crystal; space group; case; functional; remark; result; lab value
trigonal elemental selenium; -; +1% biaxial strain in the (0001) plane; MACE-MPA-0+D3(BJ) (machine-learned potential); doubtful: it relaxed to a cell whose proportions differ from the given one's by over 8%; volume 29.1 Å³/atom; unstrained Se (P3121): volume = 26.10 Å³/atom (diffraction)
Ge3Si5; Amm2; -2.4% uniaxial strain along [010], other dimensions held; LDA; -; "mean distance to the nearest neighbour 2.339 Å; shortest distance from Si to its first shell of neighbours 2.323 Å; longest distance from Si to its first shell of neighbours 2.370 Å"; -
Cs2NaBr3; No. 164; on the lattice of Cs2NaCl3; HSE06@PBE; -; calculated band gap 5.49 eV; -
InGaN2; P3m1; +2% biaxial strain in the (0001) plane; GGA-PBEsol; -; lowest optical phonon at the zone centre (negative if imaginary) 108.8 cm⁻¹; -
MgCu2-type LuAl2; -; -; LDA; -; density of states within about 0.2 eV of the Fermi level 0.599 states/eV per atom; -
Fe2PtNi; Pmm2; -; PET-OMat-S (machine-learned potential); -; bulk modulus 165 GPa; -
ordered Cd0.75Zn0.25Se; No. 65; -; PET-OMat-S (machine-learned potential); -; volume 23.2 Å³/atom; -
manganese(IV) oxide; No. 102; -1.5% biaxial strain in the (001) plane; r²SCAN; -; strain normal to the (001) plane 1.119 %; -